crystal; space group; system; method; theoretical energy band gap [eV]; experimental value
MgZrN2; No. 166; -; HSE06; 2.0; -
InGa3As3Sb; No. 6; same cell size and shape as InGa3P3Sb; r2SCAN; 0.2; -
Ga2Al2PAs3; No. 42; -0.75% biaxial strain parallel to (001); optB88-vdW; 1.2; -
MgCdS2; No. 160; -0.5% strain applied along the [0001] axis; HSE06; 3.0; -
AgLiZnTe2; No. 156; -; LDA; 0.2; -
gallium monosulfide; No. 166; -; revPBE0; 3.2; GaS (3-layer polytype, R-3m): band gap 2.55 eV (film, room-temperature photoluminescence)
BaRh3B2; No. 191; +1% biaxial strain parallel to (0001); HSE06; 0.0; -
MgCd2Zn2S5; Imm2; -0.5% biaxial strain in the (001) plane; mBJ; 3.1; -